Calculated properties

1. hexagonal C4PV5 (space group #187): DFT (PBE) mass per unit volume 5.66 g/cc, energy above the convex hull of competing phases 97 meV per atom, E_coh 6.68 eV/atom, density of states at the Fermi level 0.64 per eV per atom
2. La2NiCoO6 (space group R-3), pH: 7: a Pourbaix diagram (r²SCAN+U, with tabulated energies of ions and oxides) aqueous decomposition free energy ΔG_pbx at 1.23 V and pH 7 0.14 eV/atom, proportion of atoms other than O and H forming aqueous or gaseous species at 1.23 V and pH 7 75 %, Pilling–Bedworth ratio for the O-containing solids formed at pH 7 and 1.23 V 0.3
3. orthorhombic CoTaV (space group #63): DFT (r2SCAN) bulk elastic modulus 220 GPa
4. triclinic Cl5OPS (space group #2): r²SCAN+D4 mass per unit volume 2.08 g/cc, energy above the convex hull of competing phases 45 meV per atom